Computed values

Compound, Space group, Case, Method, Remark, Result, observed
Y5Mo2O12, C2/m, -, r²SCAN, -, ρ 5.56 g/cm3; formation energy with respect to competing phases 35 meV atom⁻¹; cohesive energy (E_coh) 6.79 eV atom⁻¹, -
BaO8Rh4, "C2/m, monoclinic", -, r²SCAN, -, magnetic moment per atom 0.00 μ_B/atom, -
monoclinic O3Sm2, -, -, GGA-PBEsol, 4f moments left out, magnetic moment per atom 0.00 μ_B/atom, -
Nb3V3Sn2, R32, -, GGA-PBE, -, K0 159 GPa, -
BeCoFeSi, "P4/nmm, tetragonal", -, GGA-PBE, -, shear modulus μ 131 GPa; Young's modulus (Y) 330 GPa, -
CuF7NaTi, "Imma, orthorhombic", Na self-interstitial, r²SCAN, -, binding energy Eb of one inserted Na atom 3.13 eV; insertion voltage for a single Na atom 3.13 V; ΔV_rel(Na_i) 5.7 Å³; M_tot(host cell + one Na atom) − M_tot(host cell) 0.05 μ_B, -
Cs2NaInCl6, Fm-3m, -, HSE06, -, theoretical band gap 4.58 eV, "optical gap = 4.9 eV (powder, UV-vis absorption)"
Fe2MoO6, P42/mnm, -, r2SCAN+U, -, shear modulus μ 96 GPa; Young's modulus (Y) 250 GPa, -
AgNO2, Imm2, -, G₀W₀@r2SCAN (with r2SCAN's spin-orbit coupling added), -, theoretical direct QP gap (G₀W₀+SOC) 4.06 eV; lowest direct bandgap relative to the fundamental bandgap (one-shot GW with spin-orbit interaction) 0.51 eV, -
BMgSc, "P-3m1, trigonal", -, r²SCAN, -, formation energy -0.45 eV atom⁻¹, -
Ag3F8, "P-1, triclinic", -, HSE06, -, theoretical band gap 2.26 eV, -
CuBe, Pm-3m, -, GGA-PBE, -, magnetic moment per atom 0.00 μ_B/atom, -
ZrTe4Cl4, Cm, -, r2SCAN+D4, -, magnetic moment per atom 0.00 μ_B/atom, -
Gd3CHSe2, "P63/mmc, hexagonal", -, GGA-PBE, -, ρ 7.85 g/cm3; formation energy with respect to competing phases 19 meV atom⁻¹; cohesive energy (E_coh) 5.02 eV atom⁻¹, -
CdH4O4Zn, "P21, monoclinic", -, r2SCAN+D4, -, magnetic moment per atom 0.00 μ_B/atom, -
rhombohedral CsGeI3, -, -, r²SCAN, -, ion-clamped dielectric constant (r²SCAN) 6.82, -